Simulation summary

WTaEuO6 in #99 by the Hubbard-I limit (on PBEsol, with multiplets scaled to measurement) → f-ion oxidation state (Hubbard-I) 2
UOs2Si2 in I4/mmm by the Hubbard-I limit (on PBEsol, with multiplets scaled as the lanthanides' are) → f-ion oxidation state (Hubbard-I) 4, VB → f electron transfer energy in the Hubbard-I limit 0.6 eV
Heusler InAg2Ho by the Hubbard-I limit (on PBEsol, with multiplets scaled to measurement) → f-ion oxidation state (Hubbard-I) 3, VB → f electron transfer energy in the Hubbard-I limit 2.2 eV
EuPtN in P42/mmc by the Hubbard-I limit (on PBEsol, with multiplets scaled to measurement) → f-ion oxidation state (Hubbard-I) 2
PrAuPb in P63/mmc by the Hubbard-I limit (on PBEsol, with multiplets scaled to measurement) → f-ion oxidation state (Hubbard-I) 3, VB → f electron transfer energy in the Hubbard-I limit 1.9 eV